Computed values

BEEF-vdW predicts that Nb1 Si4 Ti2 W1 [Pmm2] (remark: doubtful: it includes the strain energy of another functional's geometry) has an E_f of -0.3 eV atom⁻¹.

DFT-PBEsol gives C4 Ti1 W3 [Amm2] a volume per atom of 10 A^3/atom.

TM predicts that Hg1 Mg1 O2 [R-3m] (16 GPa) has a calculated band gap of 1.6 eV.

DFT-HSE06 predicts that OsPd5 [Cmmm] has a calculated band gap of 0.0 eV.

DFT-PBEsol predicts that NaYSeTe [R3m] has a volume per atom of 28 A^3/atom.

DFT-HSE06 gives Al3 Mg3 Pt1 Si2 [P-62m] an electronic density of states near the Fermi level (within about 0.2 eV) of 0.201 states/eV per atom.

HSE06+D3 gives CCl4 [I-42m] a calculated lowest direct bandgap of 6.248 eV.

DFT-PBEsol gives Ge2 Ir1 Mn1 Y1 [F222] a volume per atom of 17 A^3/atom.

DFT-PBEsol gives AgCd2GaSe4 [I-4] a volume per atom of 26 A^3/atom.

HSEsol gives BaSrBiTaO6 [Cm] a calculated band gap of 3.4 eV.

optB88-vdW predicts that Zn2MoWS8 [P2] has a mixing energy relative to ZnMoS4 and ZnWS4 in the P2/c structure of -0.230 meV/atom.

DFT-r2SCAN predicts that Nb5 Ni1 [Cmmm] (15 GPa) has an electronic density of states near the Fermi level (within about 0.2 eV) of 0.871 states/eV per atom.

SevenNet-l3i5 (machine-learned potential) predicts that Zn5S4Se [R3m] (remark: without LO-TO splitting) has a highest-frequency Γ mode without LO–TO splitting of 310 cm^-1.

MACE-MPA-0+D3(BJ) (machine-learned potential) gives Br1 Mg1 O1 [C2/m] (remark: without LO-TO splitting) a highest-frequency Γ mode without LO–TO splitting of 836 cm^-1.

SevenNet-l3i5 (machine-learned potential) gives CaMgGa2 [Fm-3m] (remark: without LO-TO splitting) a highest-frequency Γ mode without LO–TO splitting of 213 cm^-1.

DFT-HSE06 predicts that Cu1 H3 Sr1 [Cmc2_1] (2.5 GPa) has a calculated band gap of 2.1 eV.

GAM predicts that I1 In1 O6 Sr1 [P312] has a mh* (harmonic average over directions) of 4.729 m0, a G_Hill of 39.91 GPa, a VRH Young's modulus of 103.1 GPa, a single-crystal elastic constant C11 of 183.5 GPa and a single-crystal elastic constant C12 of 89.14 GPa.

DFT-HSE06 predicts that CdPt5P [P4/mmm] has an E_f of -0.5 eV atom⁻¹.

DFT-r2SCAN gives As1 B3 P1 Sb1 [Imm2] (9 GPa) a lattice parameter along the a axis of 3.359 Å, a b-axis length of 3.363 Å, a lattice parameter c of 14.38 Å, a theoretical density of 5.320 g/cm³, a mean nearest-neighbour distance of 2.029 Å and a minimum first-shell coordination distance d_min of P of 1.974 Å.

DFT-r2SCAN predicts that Au1 B1 [I4/mmm] has an electronic density of states near the Fermi level (within about 0.2 eV) of 0.248 states/eV per atom, an avg. Fermi velocity vF of 10.67 10⁵ m/s, a ħω_p (directional average) of 7.275 eV, a basal-plane Drude plasma energy ħω_p of 8.243 eV, an unscreened plasma frequency along c of 4.783 eV and a directionally averaged resistivity–mean free path product of 10.17 10⁻¹⁶ Ω m².

DFT-r2SCAN predicts that Br3 I2 In3 Tl2 [C2/m] has a theoretical density of 5.259 g/cm³, a mean nearest-neighbour distance of 3.230 Å, a lattice parameter along the a axis of 17.02 Å, a b-axis length of 4.742 Å, a lattice parameter c of 12.02 Å and an interaxial angle β in the conventional cell of 125.7 deg.

DFT-r2SCAN gives Mo1 Si6 Ti1 W1 [Fmm2] a volume per atom of 14 A^3/atom.

HISS gives MgPb3O4 [P-43m] an average electron effective mass of 0.69 m0.

MACE-MPA-0 (machine-learned potential) gives tetragonal SrRuO3 [I4/mcm] (ε_[001] = -1%, uniaxial) a volume per atom of 13 A^3/atom. Experimentally, unstrained SrRuO3 (Pnma) has a volume of 12.08 Å³/atom (diffraction).

DFT-HSE06 gives Ag2TiS3 [Cc] a calculated band gap of 2.1 eV.

DFT-HSE06 gives Th3N4 [R-3m] a calculated band gap of 2.3 eV. In experiments on it, the band gap is 1.7 eV.

GFN1-xTB (tight binding) gives Mo1 Se4 W1 [Cm] (2 GPa) (remark: doubtful: it relaxed to a cell whose proportions differ from the given one's by over 8%) a volume per atom of 19 A^3/atom.

DFT-HSE06 predicts that Zr4PdAu [I422] (on the lattice of Zr4PdCu) has a calculated band gap of 0.0 eV.

DFT-HSE06 gives Pb2AlNbO6 [Pmm2] a lattice parameter along the a axis of 3.911 Å, a b-axis length of 7.802 Å, a lattice parameter c of 4.026 Å, a theoretical density of 8.520 g/cm³ and a mean nearest-neighbour distance of 2.012 Å.

rVV10 predicts that F5 Si1 Te2 [C2/m] has a volume per atom of 17 A^3/atom.

PBEsol+D3(BJ) gives CuAu-ordered CuInS2 a volume per atom of 20 A^3/atom. In the lab, CuInS2 (I-42d) shows a volume of 21.20 Å³/atom (diffraction).

MACE-MPA-0 (machine-learned potential) predicts that Nb1 Si2 Ti1 [Immm] (remark: without LO-TO splitting) has a highest-frequency Γ mode without LO–TO splitting of 372 cm^-1.